We ran DFT (PBE) on MoWO6 [P4/mmm] (at 2.5 GPa) and found that its unit-cell parameter a is 3.807 Å, its unit cell dimension c is 7.613 Å, its ρ is 5.656 g/cm³, its nearest-neighbor distance averaged over all atoms is 1.902 Å, its shortest Mo nearest-neighbour distance is 1.900 Å and its distance from Mo to its farthest first-shell neighbor is 1.903 Å.
We ran DFT (PBE) on Zn5Mg3O8 [P3m1] (P3m1 order with 12% unlike pairs) (remark: doubtful: it includes the strain energy of another functional's geometry) and found that its E_rel (reference: P3m1 ordering, 38% unlike pairs) is 3.322 meV/atom.
We ran DFT (PBEsol) on Mg2ZrTiO6 [I4mm] and found that its calculated min. direct gap is 2.985 eV.
We ran DFT (PBE) on Pb2ZrTiO6 [Pmm2] (+2.25% shear strain between [100] and [001]) (remark: doubtful) and found that its electron effective mass m* is 1.08 m_e.
We ran EAM (force field) on AuCoFeCu [Pmm2] and found that its cell volume per atom is 12.7 Å3/atom.
When YAlN2 [P3m1] is calculated with MACE-MPA-0 (machine-learned potential), the bulk elastic modulus is 180 GPa.
We ran DFT (PBEsol) on LaB6 (lanthanum hexaboride) [Pm-3m] and found that its cell volume per atom is 10.1 Å3/atom. Measurements on LaB6 (Pm-3m) find a volume of 10.26 Å³/atom (diffraction).
When Fe17Tb2C2 [C2/m] is calculated with DFT (PBE), the cell volume per atom is 12.6 Å3/atom.
We ran r2SCAN+rVV10 on Al4PtVTi2 [Pmmm] (at 4 GPa) (remark: doubtful) and found that its net magnetization is 0.25 μB/atom.
When γ-silicon nitride [Fd-3m] is calculated with DFT (PBEsol), the ε(0) is 12.4. In experiments on Si3N4 (amorphous), the static permittivity is 7 (low-frequency).
When high quartz (silicon dioxide) is calculated with PBE+D3, the electron effective mass m* is 0.52 m_e. Experimentally, SiO2 (amorphous) has an electron mass of 0.5 m_e (film, tunnelling effective mass, thermally grown thin oxide, Fowler-Nordheim tunnelling).
We ran DFT-LDA on NbYSe2Te2 [P-6m2] (remark: doubtful: it includes the strain energy of another functional's geometry) and found that its formation energy is -0.78 eV per atom.
We ran rev-vdW-DF2 on Zr2SeTe3 [P3m1] (+1% biaxial strain in the (0001) plane) and found that its unit-cell parameter a is 3.892 Å, its ρ is 6.040 g/cm³, its nearest-neighbor distance averaged over all atoms is 2.859 Å, its shortest Zr nearest-neighbour distance is 2.720 Å and its distance from Zr to its farthest first-shell neighbor is 2.963 Å.
When Hf2TiN3 [Immm] is calculated with DFT (PBE), the cell volume per atom is 11.1 Å3/atom.
When BiScO3 (bismuth scandate) [R3c] (at 2.5 GPa) is calculated with LAK, the calculated bandgap energy is 3.65 eV.
When CuSb2GaSe5 [P3m1] is calculated with DFT-LDA, the electronic density of states near the Fermi level (within about 0.2 eV) is 0.207 states/eV per atom.
When Pt (platinum) is calculated with AM05, the single-crystal elastic constant C44 is 78.02 GPa. Experimentally, it has a C44 of 76.5 GPa (fcc).
When In3Sc4N7 [R-3m] (R-3m order with 43% unlike pairs) is calculated with PET-OMAD-S (machine-learned potential), the formation energy is -1.10 eV per atom.
We ran r2SCAN meta-GGA on perovskite KTO and found that its cell volume per atom is 12.7 Å3/atom. Experiment gives it a volume of 12.69 Å³/atom (298 K, diffraction).
When Al2InGa3As6 [P31m] is calculated with DFT (PBEsol), the electron effective mass m* is 0.04 m_e.
When ZnPbSSe [Pmm2] is calculated with r2SCAN meta-GGA (remark: doubtful), the electron effective mass m* is 0.44 m_e.
We ran r2SCAN meta-GGA on ZnMgO2 [P-6m2] and found that its cell volume per atom is 11.2 Å3/atom.
When ZrRuB [P-62m] is calculated with DFT (PBEsol), the formation energy is -0.72 eV per atom.
We ran DFT (PBEsol) on B3PSb2 [P3m1] (-1% biaxial strain in the (0001) plane) and found that its calculated min. direct gap is 1.075 eV.
We ran mBJ on Pb3Nb2O8 [C2] and found that its electron effective mass m* is 1.48 m_e.
We ran DFT-LDA on hexagonal cadmium sulphide (+4.5% shear strain between [11-20] and [0001]) and found that its calculated min. direct gap is 0.970 eV. As measured, unstrained CdS (P63mc) has a band gap of 2.4 eV (295 K).
We ran HSE06 hybrid DFT on SnGe3Si2N8 [Pm] (+1% biaxial strain in the (001) plane) and found that its calculated min. direct gap is 3.438 eV.
We ran DFT (PBE) on Sn7Ge3Si2 [P3m1] and found that its cell volume per atom is 30.3 Å3/atom.
We ran DFT (PBEsol) on Al3GaN4 [Cm] (+1.2% biaxial strain in the (001) plane) and found that its distance from Al to its farthest first-shell neighbor is 1.922 Å and its lattice strain Δd/d_0 of the (001) planes is -0.862 %.
When BaTeF6 [Fdd2] (-2% uniaxial strain along [010]) is calculated with r2SCAN meta-GGA, the energy relative to the unstrained structure is 2.032 meV/atom and the uniaxial normal stress (compression negative) is -1.698 GPa.
When Ge3N4 (germanium(IV) nitride) [I-43d] is calculated with r2SCAN meta-GGA (remark: doubtful: it includes the strain energy of another functional's geometry), the ΔE (vs. P63/m phase) is 53.45 meV/atom.
We ran PET-OMAD-S+D3(BJ) (machine-learned potential) on NaSbF6 (sodium hexafluoroantimonate(V)) [Fm-3m] (-0.8% uniaxial strain along [110]) and found that its cell volume per atom is 18.2 Å3/atom. As measured, unstrained NaSbF6 (Fm-3m) has a volume of 17.13 Å³/atom (diffraction).